| Compound | Symmetry | Case | experiment | Theory | Result |
|---|---|---|---|---|---|
| AlBP₂ | P-4m2 | - | - | HSE06@PBE | computed energy band gap 1.3 eV |
| α-lithium aluminate | R-3m | uniaxial strain ε = -3% along [0001] | - | PET-OMat-S (machine-learned potential) | strain energy 5.848 meV per atom; applied uniaxial stress (σ > 0 for tension) -7.847 GPa |
| Ga₂CS | P6₃/mmc | lattice parameters set to Ti₂CS values | - | DFT-LDA | mean density of states in a window of roughly ±0.2 eV centred on EF 0.229 states/eV per atom |
| Ni3Cu3Sn2 | P-6m2 | - | - | GGA-PBE | mean density of states in a window of roughly ±0.2 eV centred on EF 0.601 states/eV per atom |
| LiI | Fm-3m | -2% uniaxial strain along [001] | - | GGA-PBE | lowest zone-center optical phonon frequency (negative if imaginary) 87.07 cm^-1 |
| TiNbC₂ | P4/mmm | m/n superlattice, m = 1, n = 1 | - | PBE+SOC | computed energy band gap 0.0 eV |
| Cs2SeCl6 | Fm-3m | - | volume = 30.00 Å³/atom (diffraction) | PET-OMat-S (machine-learned potential) | V/N 34 Å^3/atom |
| K4Mg4SbP3 | I4mm | - | - | GGA-PBEsol | V/N 26 Å^3/atom |
| Li₂PtIn | F-43m | - | - | PET-OMAD-S (machine-learned potential) | K0 78 GPa |
| zinc-blende BP | F-43m | +3% biaxial strain in the (001) plane, other dimensions held | unstrained BP (F-43m): band gap = 2.1 eV | GW (G0W0 from PBE) | computed energy band gap 1.6 eV |
| cubic rubidium selenide | - | under biaxial strain of +2.4% in the (001) plane | - | HSE06@PBE | computed minimum direct band gap 2.839 eV |
| CdSnSe₂ | P-4m2 | - | - | PET-MAD-S 1.6 (machine-learned potential) | E_f -0.4 eV atom⁻¹ |